Simulation summary

At the DFT (PBE) level, AgLaNCl (space group R3m, rhombohedral) shows a directionally averaged hole effective mass (harmonic mean) of 1.113 mₑ.

At the PBE0@PBE level, In3Ga2AlN6 (space group P3m1) (+1.5% shear strain between [11-20] and [1-100]) shows a calculated direct band gap of 2.092 eV.

At the DFT (PBEsol) level, GaAl2P3 (space group I-4m2, tetragonal) shows a Voigt–Reuss–Hill shear modulus of 47.97 GPa, a VRH-averaged elastic modulus E of 121.4 GPa, an elastic modulus C11 of 160.0 GPa, an elastic modulus C12 of 34.82 GPa and an elastic modulus C13 of 64.22 GPa.

At the r2SCAN meta-GGA level, La2VAlO6 (space group P4/mmm, tetragonal) (remark: doubtful) shows a highest spin magnetic moment among all atomic sites of 1.736 μB.

According to rev-vdW-DF2, PbZrCO (space group P3m1, trigonal) has a cell volume per atom of 19.0 Å³/atom.

According to DFT-LDA, MgAg2 (space group Immm) (-2.25% uniaxial strain along [001], other dimensions held) has a density of states N(E) averaged over approximately EF ± 0.2 eV of 0.285 states/eV per atom, a mean carrier speed at the Fermi energy of 12.57 10⁵ m/s, an elastic strain energy of 4.508 meV/atom and a uniaxial stress σ (positive in tension) of -3.998 GPa.

Measurements on ZnS (F-43m) find a highest zone-centre phonon of 276.9 cm⁻¹ (inelastic neutron scattering at room temperature). At the revPBE+D3(BJ) level, wurtzite zinc sulfide (space group P6_3mc, hexagonal) (remark: without LO-TO splitting) shows a maximum zone-center phonon frequency (no LO-TO splitting) of 349 cm^-1.

According to r2SCAN meta-GGA, Nb2CO (space group P-6m2) (remark: doubtful: it includes the strain energy of another functional's geometry) has a formation enthalpy of -1.36 eV per atom.

According to EAM (force field), Ti2PdCu (space group Pmm2) has a min. optical phonon freq. at Γ (imag. as negative) of 79.91 cm^-1.

At the GFN1-xTB (tight binding) level, Ge2SiC (space group Pmm2, orthorhombic) (at 6 gigapascals) shows a density of states N(E) averaged over approximately EF ± 0.2 eV of 0.294 states/eV per atom.

According to revPBE+D3(BJ), 1T-SnSe2 (space group P-3m1) (-1.2% biaxial strain in the (0001) plane) (remark: without LO-TO splitting) has a maximum zone-center phonon frequency (no LO-TO splitting) of 253 cm^-1.

At the HSE06@PBE level, Cs4SeS4 (space group P-43m) shows a calculated energy band gap of 1.98 eV.

At the PET-OMAD-S (machine-learned potential) level, Al6P5N (space group P31m, trigonal) shows a Voigt–Reuss–Hill shear modulus of 42.62 GPa, a VRH-averaged elastic modulus E of 111.1 GPa, an elastic modulus C11 of 158.7 GPa, an elastic modulus C12 of 71.27 GPa, an elastic modulus C13 of 49.88 GPa and an elastic modulus C33 of 187.3 GPa.

At the GLLB-SC level, NaInTe2 (space group I4/mcm, tetragonal) (at 2 gigapascals) shows an average electron effective mass of 0.24 mₑ.

At the DFT (PBE) level, ordered AlAs0.5Sb0.5 (space group P-4m2, tetragonal) shows a cell volume per atom of 26.8 Å³/atom.

At the DFT (PBEsol) level, Ti2RuCu (space group P4mm, tetragonal) shows a cell volume per atom of 14.1 Å³/atom.

At the DFT (PBE) level, MgFeO3 (space group R-3, rhombohedral) shows a cell volume per atom of 9.7 Å³/atom.

According to DFT (PBE), Na2TiWO6 (space group R3, rhombohedral) (-1% uniaxial strain parallel to [11-20]) has a lattice parameter c of 13.59 Å, a density ρ of 5.344 g/cm^3, an average nearest-neighbor distance of 1.964 Å, a d_min(O–first shell) of 1.831 Å, a largest O–ligand distance in the first coordination shell of 2.083 Å and a mean ε_trans of 0.344 %.

According to MACE-MPA-0+D3(BJ) (machine-learned potential), InAl5Sb6 (space group P31m, trigonal) has a cell volume per atom of 29.8 Å³/atom.

According to PBE+D3(BJ), Mg2PI (space group R3m) has a Voigt–Reuss–Hill shear modulus of 10.48 GPa, a VRH-averaged elastic modulus E of 28.03 GPa, an elastic modulus C11 of 65.35 GPa, an elastic modulus C12 of 35.57 GPa and an elastic modulus C13 of 10.65 GPa.

According to DFT (PBE), SrPbZr2O6 (space group Pmm2, orthorhombic) ((010) biaxial strain, ε = -0.8%) has a lattice parameter along the a axis of 4.113 Å, a lattice constant b of 8.373 Å, a lattice parameter c of 4.230 Å, a density ρ of 6.535 g/cm^3, an average nearest-neighbor distance of 2.154 Å and a d_min(O–first shell) of 1.990 Å.

At the DFT-LDA level, ScVSi2 (space group Pmn2_1, orthorhombic) shows a lattice parameter along the a axis of 3.568 Å, a lattice constant b of 6.628 Å, a lattice parameter c of 4.976 Å, a density ρ of 4.292 g/cm^3 and an average nearest-neighbor distance of 2.454 Å.

At the DFT (PBE) level, a 2D sheet of Ge2PtS3Se3 (with the lattice vectors of Sn2PtS3Se3) (remark: doubtful) shows an ionization potential (IP) of 5.91 eV.

According to DFT (PBE), In2NTe (space group R-3m, rhombohedral) has a calculated energy band gap of 0.00 eV.